* lithium gallium telluride (LiGaTe2) in P-4m2, #115: HSE theoretical minimum direct energy gap 1.52 eV, theoretical band gap including spin-orbit coupling 1.22 eV; vs experiment: LiGaTe2 (I-42d): band gap = 2.41 eV; LiGaTe2 (chalcopyrite, I-42d): band gap = 2.31 eV
* rock-salt strontia in Fm-3m, #225: HSE theoretical minimum direct energy gap 4.89 eV, theoretical band gap including spin-orbit coupling 4.77 eV; vs experiment: smallest direct gap = 5.79 eV (NaCl structure, 2 K, at X), band gap = 5.8 eV
* 1T-vanadium disulfide: HSE theoretical minimum direct energy gap 0.83 eV
* Ca10(AsO4)6(O2) in P-3, #147: HSE theoretical minimum direct energy gap 4.50 eV, theoretical band gap including spin-orbit coupling 4.48 eV, D_calc 3.67 g/cc, energy above the lowest-energy combination of other phases -5 meV per atom
* CsCdAl2P3 in Ama2, #40: HSE theoretical minimum direct energy gap 1.46 eV, theoretical band gap including spin-orbit coupling 1.36 eV
* CuZnAsO4 in R3, #146: HSE theoretical minimum direct energy gap 1.59 eV, theoretical band gap including spin-orbit coupling 1.55 eV, D_calc 4.59 g/cc, energy above the lowest-energy combination of other phases 37 meV per atom
* GeSiS3 in P1, #1: r2SCAN+rVV10 theoretical minimum direct energy gap 2.05 eV
* ZnIn2TiN4 in Pmn21: HSE theoretical minimum direct energy gap 3.10 eV, theoretical band gap including spin-orbit coupling 2.74 eV, D_calc 6.06 g/cc, energy above the lowest-energy combination of other phases 57 meV per atom
* P2S7 in P-1, #2: r2SCAN+D4 theoretical minimum direct energy gap 2.15 eV
* SrLaAsTe in R3m, #160: HSE06+D3 theoretical minimum direct energy gap 1.70 eV, D_calc 5.65 g/cc, energy above the lowest-energy combination of other phases 82 meV per atom
* Cs2KTlW2S8 in Pmc2_1, #26: HSE06+D3 theoretical minimum direct energy gap 2.87 eV, D_calc 4.63 g/cc
* KTaW8Se6S12 in P6_3/mmc, #194: HSE theoretical minimum direct energy gap 2.10 eV
* MgZn3O4 in Pmc2_1, #26: HSE theoretical minimum direct energy gap 2.81 eV; vs experiment: Mg0.25Zn0.75O (alloy, wurtzite, P63mc): band gap = 3.8 eV (film, 300 K, optical absorption)
* K6BaTh6F30 in R-3, #148: r²SCAN theoretical minimum direct energy gap 1.56 eV
* InTeS in P2_1/c, #14: HSE theoretical minimum direct energy gap 1.04 eV
* In6Al6SbAs11 in P2221: HSE theoretical minimum direct energy gap 1.13 eV
* manganese dioxide (MnO2) in Pbca, #61: HSE theoretical minimum direct energy gap 2.23 eV; vs experiment: MnO2 (P42/mnm): band gap = 0.26 eV (powder)
* MoB2O6 in Pbcm, #57: r2SCAN+U+rVV10 theoretical minimum direct energy gap 3.00 eV
* Ba2Sr4Al3Sb3O18 in P-3m1: HSE theoretical minimum direct energy gap 4.58 eV, theoretical band gap including spin-orbit coupling 4.58 eV
* PbAl4O8 in C2/m: HSE theoretical minimum direct energy gap 3.94 eV
* B4As3P in P-43m: HSE theoretical minimum direct energy gap 1.96 eV, theoretical band gap including spin-orbit coupling 1.76 eV, D_calc 4.75 g/cc, energy above the lowest-energy combination of other phases 28 meV per atom
* ZnMo2O7 in P2_1, #4: HSE theoretical minimum direct energy gap 4.86 eV
* RbAsN2 in Cmce, #64: HSE theoretical minimum direct energy gap 3.33 eV, theoretical band gap including spin-orbit coupling 3.30 eV
* KNa3Sr2Te2I4 in C2/m, #12: HSE theoretical minimum direct energy gap 3.60 eV